Simulation summary

With PBE+D3(BJ), we obtain for trigonal tellurium a cell parameter a of 4.320 angstrom, a length of lattice vector c of 5.966 angstrom, a ρ$_{calc}$ of 6.594 g cm⁻³, an average nearest-neighbor distance ⟨d$_{NN}$⟩ of 2.914 angstrom and a shortest Te–X distance (X any atom) of 2.914 angstrom. Experiment gives it a = 4.45, c = 5.92 Å (hexagonal) and a density of 6.24 g/cm³ (hexagonal-rhombohedral, metallic).
With rev-vdW-DF2, we obtain for a sheet of GeSb2Se2Te2 a cell parameter a of 4.109 angstrom, an average nearest-neighbor distance ⟨d$_{NN}$⟩ of 2.873 angstrom, a z$_{max}$ − z$_{min}$ of the atomic positions of 10.83 angstrom, a minimum first-shell coordination distance d$_{min}$ of Se of 2.667 angstrom and a maximum first-shell bond length around selenium of 2.832 angstrom.
With DFT (PBE), we obtain for monoclinic Ag$_2$As$_2$S$_3$Te$_3$ in Cm (+1% biaxial strain in the (001) plane) a cell parameter a of 11.03 angstrom, a cell length b of 8.350 angstrom, a length of lattice vector c of 8.456 angstrom, a ρ$_{calc}$ of 4.514 g cm⁻³, an average nearest-neighbor distance ⟨d$_{NN}$⟩ of 2.478 angstrom and a minimum first-shell coordination distance d$_{min}$ of Ag of 2.583 angstrom.
With DFT (PBE), we obtain for orthorhombic HoNiAl$_4$ in Cmcm a cell parameter a of 4.053 angstrom, a cell length b of 15.34 angstrom and a length of lattice vector c of 6.629 angstrom.
Calculations on monoclinic Ge$_2$SiN$_4$ in P2$_1$/m (-1.6% biaxial strain in the (010) plane) with DFT (PBE) yield a cell parameter a of 7.842 angstrom, a cell length b of 3.081 angstrom, a length of lattice vector c of 7.871 angstrom, a ρ$_{calc}$ of 4.604 g cm⁻³, an average nearest-neighbor distance ⟨d$_{NN}$⟩ of 1.782 angstrom and a minimum first-shell coordination distance d$_{min}$ of Ge of 1.837 angstrom.
With DFT (PBE), we obtain for monoclinic Ni$_2$Cu$_{13}$Sb$_{12}$ in C2 a cell parameter a of 12.81 angstrom, a cell length b of 7.404 angstrom, a length of lattice vector c of 10.53 angstrom and an angle between the a and c axes of the conventional cell of 90.40 degrees.
Calculations on trigonal In$_2$NAs in P3m1 (+1% biaxial strain in the (0001) plane) with DFT (PBEsol) yield a cell parameter a of 3.904 angstrom, a length of lattice vector c of 6.534 angstrom, a ρ$_{calc}$ of 6.134 g cm⁻³, an average nearest-neighbor distance ⟨d$_{NN}$⟩ of 2.298 angstrom, a minimum first-shell coordination distance d$_{min}$ of In of 2.165 angstrom and a maximum first-shell bond length around indium of 2.315 angstrom.
Calculations on trigonal CdMn$_2$Te$_3$ in P3m1 (+2% uniaxial strain along [0001]) with DFT (PBE) yield a cell parameter a of 4.160 angstrom, a length of lattice vector c of 20.56 angstrom, a ρ$_{calc}$ of 6.524 g cm⁻³, an average nearest-neighbor distance ⟨d$_{NN}$⟩ of 2.926 angstrom, a minimum first-shell coordination distance d$_{min}$ of Cd of 3.032 angstrom and a maximum first-shell bond length around cadmium of 3.104 angstrom.
With DFT (PBE), we obtain for SnAl2 in Immm (at 2 GPa) a cell parameter a of 3.051 angstrom, a cell length b of 3.919 angstrom, a length of lattice vector c of 10.09 angstrom, a ρ$_{calc}$ of 4.752 g cm⁻³, an average nearest-neighbor distance ⟨d$_{NN}$⟩ of 2.892 angstrom and a minimum first-shell coordination distance d$_{min}$ of Sn of 3.051 angstrom.
With r2SCAN meta-GGA, we obtain for CuPt-ordered InP$_{0.5}$As$_{0.5}$ in R3m (-1.5% biaxial strain in the (10-10) plane) a cell parameter a of 4.267 angstrom, a length of lattice vector c of 20.50 angstrom, a ρ$_{calc}$ of 5.240 g cm⁻³, an average nearest-neighbor distance ⟨d$_{NN}$⟩ of 2.561 angstrom, a minimum first-shell coordination distance d$_{min}$ of As of 2.603 angstrom and a maximum first-shell bond length around arsenic of 2.617 angstrom.
With DFT (PBE), we obtain for hexagonal Ta$_2$Nb$_2$MoWN$_6$ in P$\bar{6}$ a cell parameter a of 5.199 angstrom, a length of lattice vector c of 5.816 angstrom, a ρ$_{calc}$ of 11.12 g cm⁻³ and an average nearest-neighbor distance ⟨d$_{NN}$⟩ of 2.075 angstrom.
Calculations on Si7C in C2/m (+2.25% biaxial strain in the (001) plane) with r2SCAN meta-GGA yield a cell parameter a of 24.56 angstrom, a cell length b of 3.728 angstrom, a length of lattice vector c of 6.301 angstrom, a ρ$_{calc}$ of 2.412 g cm⁻³, an average nearest-neighbor distance ⟨d$_{NN}$⟩ of 2.163 angstrom and a minimum first-shell coordination distance d$_{min}$ of C of 1.969 angstrom.
With DFT (PBEsol), we obtain for rhombohedral ordered SnS$_{0.5}$Se$_{0.5}$ in R$\bar{3}$m a cell parameter a of 4.131 angstrom, a length of lattice vector c of 20.19 angstrom, a ρ$_{calc}$ of 5.817 g cm⁻³ and an average nearest-neighbor distance ⟨d$_{NN}$⟩ of 2.899 angstrom.
Calculations on TiSO5 in Pnma with DFT (PBE) yield a cell parameter a of 11.20 angstrom, a cell length b of 5.304 angstrom, a length of lattice vector c of 6.649 angstrom, a ρ$_{calc}$ of 2.689 g cm⁻³, an average nearest-neighbor distance ⟨d$_{NN}$⟩ of 1.568 angstrom and a minimum first-shell coordination distance d$_{min}$ of S of 1.467 angstrom. When TiSO5 (Pnma) is measured, a = 10.953, b = 5.152, c = 6.426 Å (298 K, diffraction, on the paper's own axes). When TiSO5 (phase not stated) is measured, the density is 2.96 g/cm³.
With DFT (PBEsol), we obtain for low quartz (silicon dioxide) (+1% uniaxial strain along [0001]) a cell parameter a of 4.953 angstrom, a length of lattice vector c of 5.507 angstrom, a ρ$_{calc}$ of 2.558 g cm⁻³, an average nearest-neighbor distance ⟨d$_{NN}$⟩ of 1.621 angstrom, a minimum first-shell coordination distance d$_{min}$ of Si of 1.621 angstrom and a maximum first-shell bond length around silicon of 1.625 angstrom. Measurements on unstrained SiO2 (quartz, P3121) find a density of 2.66 g/cm³ (specific gravity). Measurements on unstrained SiO2 (α-quartz, P3221) find a = 4.914, c = 5.405 Å.
Calculations on trigonal CaAl$_2$Si$_2$ in P$\bar{3}$m1 with DFT (PBE) yield a cell parameter a of 4.158 angstrom, a length of lattice vector c of 7.083 angstrom, a ρ$_{calc}$ of 2.352 g cm⁻³, an average nearest-neighbor distance ⟨d$_{NN}$⟩ of 2.620 angstrom, a minimum first-shell coordination distance d$_{min}$ of Si of 2.515 angstrom and a maximum first-shell bond length around silicon of 2.597 angstrom. In the lab, it shows a = 4.137, c = 7.131 Å (trigonal CaAl2Si2-type, 298 K, single crystal X-ray diffraction).
With rev-vdW-DF2, we obtain for hexagonal B$_6$N$_5$P in P$\bar{6}$2m a cell parameter a of 4.569 angstrom, a length of lattice vector c of 6.641 angstrom, a ρ$_{calc}$ of 2.294 g cm⁻³, an average nearest-neighbor distance ⟨d$_{NN}$⟩ of 1.499 angstrom, a minimum first-shell coordination distance d$_{min}$ of N of 1.423 angstrom and a maximum first-shell bond length around nitrogen of 1.525 angstrom.
Calculations on Sr2HfZrO6 in P4/mmm with DFT (PBE) yield a cell parameter a of 5.879 angstrom, a length of lattice vector c of 4.156 angstrom, a ρ$_{calc}$ of 6.254 g cm⁻³ and an average nearest-neighbor distance ⟨d$_{NN}$⟩ of 2.245 angstrom.
Calculations on W6ZnSiSe6 in P-6 (at 6 GPa) with DFT (PBE) yield a cell parameter a of 7.892 angstrom, a length of lattice vector c of 4.565 angstrom, a ρ$_{calc}$ of 11.27 g cm⁻³, an average nearest-neighbor distance ⟨d$_{NN}$⟩ of 2.628 angstrom, a minimum first-shell coordination distance d$_{min}$ of Zn of 2.951 angstrom and a maximum first-shell bond length around zinc of 3.141 angstrom.
Calculations on rhombohedral ordered HgSe$_{0.5}$Te$_{0.5}$ in R$\bar{3}$m with DFT (PBE) yield a cell parameter a of 4.218 angstrom, a length of lattice vector c of 20.82 angstrom, a ρ$_{calc}$ of 9.439 g cm⁻³, an average nearest-neighbor distance ⟨d$_{NN}$⟩ of 2.962 angstrom, a minimum first-shell coordination distance d$_{min}$ of Se of 2.934 angstrom and a maximum first-shell bond length around selenium of 2.934 angstrom.
Calculations on rhombohedral Li$_2$HN in R3m with r2SCAN meta-GGA yield a cell parameter a of 3.561 angstrom, a length of lattice vector c of 8.974 angstrom, a ρ$_{calc}$ of 1.461 g cm⁻³ and an average nearest-neighbor distance ⟨d$_{NN}$⟩ of 1.457 angstrom. When Li2HN (anti-fluorite, Fm-3m) is measured, the density is 1.48 g/cm³.
With DFT (PBEsol), we obtain for trigonal ordered Cd$_{0.5}$Zn$_{0.5}$S in P3m1 (-1% uniaxial strain along [0001]) a cell parameter a of 3.950 angstrom, a length of lattice vector c of 6.466 angstrom, a ρ$_{calc}$ of 4.597 g cm⁻³, an average nearest-neighbor distance ⟨d$_{NN}$⟩ of 2.369 angstrom, a minimum first-shell coordination distance d$_{min}$ of Cd of 2.481 angstrom and a maximum first-shell bond length around cadmium of 2.506 angstrom.
Calculations on tetragonal Ba$_2$ZrTiO$_6$ in P4/mmm (at 8 GPa) with DFT (PBE) yield a cell parameter a of 5.735 angstrom, a length of lattice vector c of 4.089 angstrom, a ρ$_{calc}$ of 6.294 g cm⁻³, an average nearest-neighbor distance ⟨d$_{NN}$⟩ of 2.169 angstrom, a minimum first-shell coordination distance d$_{min}$ of Ti of 1.964 angstrom and a maximum first-shell bond length around titanium of 2.045 angstrom.
Calculations on trigonal ordered Si$_{0.5}$Ge$_{0.5}$ in P3m1 with DFT (PBEsol) yield a cell parameter a of 3.932 angstrom, a length of lattice vector c of 9.617 angstrom, a ρ$_{calc}$ of 3.897 g cm⁻³, an average nearest-neighbor distance ⟨d$_{NN}$⟩ of 2.390 angstrom, a minimum first-shell coordination distance d$_{min}$ of Si of 2.354 angstrom and a maximum first-shell bond length around silicon of 2.407 angstrom.